Calculated properties

MACE-MPA-0 (machine-learned potential) run on cubic TeZn finished: incompressibility = 46 GPa [observed: bulk modulus 52 GPa (zincblende, powder, high-pressure XRD)]
r²SCAN run on Sn2GeSiN4 in I-4 finished: mean atomic volume = 14 Å^3/atom
HSE run on Cu₂Mn₂NiO₆ in R3, no. 146 finished: calculated band-gap energy = 1.3 eV
DFT-LDA run on CaK₂Se₂ in P3̄m1, no. 164, +1.6% biaxial strain in the (10-10) plane finished: total energy per atom referenced to zero strain = 1.907 meV per atom, average in-plane normal stress (+ tensile, − compressive) = 0.640 GPa
LMBJ run on O₅Ta₂ in P1̄, no. 2 (remark: doubtful) finished: directionally averaged hole effective mass (harmonic mean) = 3.572 m0
r²SCAN run on CuScTi in P6̄2m, no. 189 finished: ΔH_f = -0.1 eV/atom
GGA-PBEsol run on CdHgTe₃Zn in P3m1, no. 156 finished: incompressibility = 44 GPa
r²SCAN run on AsCl₆Ga in R3̄, no. 148 finished: CBM effective mass = 0.93 m0
PET-OMAD-S+D3(BJ) (machine-learned potential) run on Zn4SbP3Br4 in Cm finished: mean atomic volume = 24 Å^3/atom
GGA-PBEsol run on CdPb₄S₂Se₃ in R3m, no. 160, at 8 GPa finished: ΔV/V_0 = -10.04 %
GGA-PBEsol run on AlN₃Ti₄ MAX phase, +2.4% biaxial strain in the (0001) plane finished: strain perpendicular to the (0001) plane = -1.359 %
r²SCAN run on BiBr₆CaCs in P3̄1c, no. 163 finished: CBM effective mass = 2.50 m0
MS1 run on Pd₈Ru in I4/mmm, no. 139 finished: density of states N(E) averaged over approximately E_F ± 0.2 eV = 1.049 states/eV per atom, spin polarization near the Fermi level = -17.88 %, maximum site-projected spin moment = 2.084 μB
r²SCAN run on Re₃TaTi in Fmm2, no. 42 finished: calculated density = 16.92 g/cm3, average nearest-neighbour interatomic distance = 2.672 Å, lattice parameter along the a axis = 3.125 Å, b = 4.521 Å, c-axis length = 21.89 Å, mean first-shell distance ⟨R⟩ for the Re site = 2.803 Å
MACE-MPA-0 (machine-learned potential) run on CrGaIr in P3m1, no. 156 finished: incompressibility = 170 GPa
DFT-LDA run on SrLi2Pd in Cmcm, on the lattice of SrMg2Pd finished: density of states N(E) averaged over approximately E_F ± 0.2 eV = 0.410 states/eV per atom